DFT results

Task: estimate the PBEsol+DMFT result for double perovskite strontium iron niobate (I4/m, tetragonal) (remark: not the ground state).
Answer: maximum long-time d-shell magnetic moment in the paramagnetic phase 4.674 Bohr magnetons and largest unscreened (instantaneous) d-shell local moment 4.705 Bohr magnetons

Task: estimate the DFT (LDA) result for Y2Ni3MnGe4 (P-4m2) (-2.4% biaxial strain in the (001) plane) (remark: doubtful).
Answer: spin polarisation of the electronic states near the Fermi level 3.68 %

Q: What does evGW0@PBEsol give for orthorhombic antiperovskite Ba₃GeO (+3.6% shear strain between [001] and [100])?
A: The calculated lowest direct bandgap is 0.418 eV.
Experiment gives Ba3GeO (Pnma) an optical gap of 0.58 eV (at an unstated temperature, by diffuse reflectance, on a polycrystal).

Task: estimate the G0W0+BSE result for ordered CaHf₀.₅Ti₀.₅O₃ (I4/m, tetragonal).
Answer: binding energy of the first direct exciton 0.564 eV, lowest bright exciton energy 4.547 eV and n_BSE(589 nm) 2.239

Q: What does DD-r²SCANH give for lanthanum disilicate (C2/m, monoclinic)?
A: The calculated lowest direct bandgap is 7.766 eV.

Task: estimate the DFT-HSE06 result for Bi₂Ca₅O₂ (P4/mmm, tetragonal) (+3.6% biaxial strain in the (001) plane).
Answer: unit-cell edge length a 4.962 Å, c 9.373 Å, crystallographic density Dx 4.679 g/cc, average distance from each atom to its closest neighbor 2.612 Å, distance from calcium to the closest atom in its first coordination shell 2.242 Å and distance from calcium to the furthest atom in its first coordination sphere 2.506 Å

Q: What does DFT-r2SCAN give for Pt3Si (C2/m) (+0.75% biaxial strain in the (001) plane)?
A: The mean density of states in a window of roughly ±0.2 eV centred on EF is 0.196 states/eV per atom, the strain energy Es is 1.378 meV/atom and the mean biaxial stress (tension positive) is 1.941 GPa.

Q: What does DFT-PBEsol give for SnPd₂U₂ (P4/mbm, tetragonal)?
A: The magnetic moment is 0.86 Bohr magnetons per atom.

Q: What does PET-OMat-S (machine-learned potential) give for AgCoBa₂N (P4/mmm, tetragonal)?
A: The volume is 24.5 A^3/atom.

Task: estimate the DFT-HSE06 result for Ga₂Li₂SiS₆ (Cc, monoclinic).
Answer: volume 20.8 A^3/atom

Task: estimate the MEAM (force field) result for Ni₅Co (C2/m, monoclinic).
Answer: lowest q = 0 optical phonon frequency ν_opt (minus sign if imaginary) 168.3 cm-1

Q: What does DFT (LDA) give for BeCd5S2Te4 (P3m1)?
A: The volume is 27.7 A^3/atom.

Q: What does DFT-PBEsol give for Ni₄MnGe₆ (I4̄2m, tetragonal)?
A: The aggregate shear-wave velocity VS is 2.350 km s⁻¹ and the Debye temperature from elastic constants is 321.5 K.

Q: What does DFT-r2SCAN give for Pd12AuGe3 (P4/mmm) (on the lattice of Pd12AuSn3)?
A: The mean density of states in a window of roughly ±0.4 eV centred on EF is 0.797 states/eV per atom.

Task: estimate the SOGGA result for PdCs₂H₆ (Fm3̄m, cubic) (on the lattice of Rb2PdH6).
Answer: Voigt–Reuss–Hill shear modulus 4.76 GPa, E_Hill 13.42 GPa, elastic constant C11 30.69 GPa, elastic constant C12 22.21 GPa and elastic constant C44 5.14 GPa

Q: What does OFR2 give for SnAuZr₆ (Pm3̄, cubic)?
A: The mean density of states in a window of roughly ±0.2 eV centred on EF is 0.625 states/eV per atom.

Task: estimate the PET-OMat-S (machine-learned potential) result for Y2NiPdGa (Imm2).
Answer: volume 19.8 A^3/atom

Task: estimate the DFT-r2SCAN result for ordered Cd₀.₇₅Hg₀.₂₅S (Amm2, orthorhombic).
Answer: optical absorption threshold at 10 per micron 2.597 eV, power reflection coefficient at 589 nm 19.75 %, refractive index at 589 nm 2.567, absorption index k at 589 nm 0.268, refractive index at 193 nm 2.162 and absorption index k at 193 nm 1.157

Q: What does r²SCAN+rVV10 give for GaCdPd₁₀As₂ (Pmmm, orthorhombic)?
A: The mean density of states in a window of roughly ±0.4 eV centred on EF is 0.299 states/eV per atom.

Q: What does DFT-PBEsol give for Al₃In₂Sc₂As₇ (Cm, monoclinic)?
A: The mean density of states in a window of roughly ±0.4 eV centred on EF is 0.335 states/eV per atom.

Task: estimate the DFT-PBEsol result for Zr₄O₂SbS (P6̄m2, hexagonal).
Answer: lowest q = 0 optical phonon frequency ν_opt (minus sign if imaginary) 88.39 cm-1

Task: estimate the DFT-r2SCAN result for VNbAl₂O₈ (Pmma, orthorhombic) (-1.2% biaxial strain in the (001) plane).
Answer: volume 11.5 A^3/atom

Q: What does LDA (VWN) give for niobium ditelluride (P6₃/mmc, hexagonal)?
A: The mean density of states in a window of roughly ±0.4 eV centred on EF is 0.665 states/eV per atom.

Q: What does DFT-PBEsol give for MnV5Cr2 (I4/mmm) (on the lattice of TiV5Cr2)?
A: The magnetic moment is 0.00 Bohr magnetons per atom.